Simulation summary

At the DFT-PBEsol level, TaMo5N6 (C2/m) (+2.4% uniaxial strain along [010], other dimensions held) shows a calculated E_gap of 0.0 eV.
At the DFT-PBE level, CdTi2Si (I4/mmm) shows a calculated E_gap of 0.0 eV.
According to PBE+D3(BJ), ordered Mo0.25W0.75S2 (Pmm2) has a density ρ of 7.198 g/cc, an average nearest-neighbor distance ⟨d_NN⟩ of 2.404 angstrom, a cell parameter a of 3.153 angstrom, a unit-cell edge length b of 12.11 angstrom, a c lattice constant of 5.461 angstrom and a mean bond length between the Mo site and its 6 nearest neighbours of 2.403 angstrom.
At the DFT-r2SCAN level, CdZnSn2O6 (R3) shows a density ρ of 6.940 g/cc, an average nearest-neighbor distance ⟨d_NN⟩ of 2.065 angstrom, a cell parameter a of 5.412 angstrom, a c lattice constant of 14.47 angstrom and a mean bond length between the Sn site and its 6 nearest neighbours of 2.086 angstrom.
At the DFT-PBEsol level, NbNaO3 (R3m) (remark: doubtful) shows a m_h* (harmonic average over directions) of 1.654 m_e.
According to DFT-HSE06, ordered Hg0.5Mg0.5Se (P3m1) has a calculated smallest valence-to-conduction band gap at the same k-point of 1.160 eV.
At the Stillinger-Weber (force field) level, ordered CdS0.5Se0.5 (P-4m2) (uniaxial strain ε = +2% along [100]) shows a ΔE vs. the undeformed cell of 2.903 meV per atom and a uniaxial normal stress (compression negative) of 1.767 GPa.
At the DFT-PBE level, GaScO3 (R32) (constrained to the InGaO3 lattice) shows a m_e* of 0.39 m_e.
According to HSE06@PBE, ordered Sn0.75Ge0.25O2 (Immm) (+1.5% shear, axes [010] and [100]) has a calculated smallest valence-to-conduction band gap at the same k-point of 2.426 eV.
At the DFT-PBE level, CsCl-type HgLi (Pm-3m) (constrained to the LiIn lattice) shows a mean density of states in a window of roughly ±0.2 eV centred on E_F of 0.333 states/eV per atom and an avg. Fermi velocity v_F of 11.14 10⁵ m/s.
According to DFT-r2SCAN, SnCaO3 (Amm2) has an atomic volume of 13 Å^3/atom. Experiment gives SnCaO3 (Pm-3m) a volume of 10.97 Å³/atom (diffraction).
According to rigid-ion Morse (force field), TiSrO3 (P63/mmc) has an atomic volume of 13 Å^3/atom. When TiSrO3 (Pm-3m) is measured, the volume is 11.91 Å³/atom (diffraction).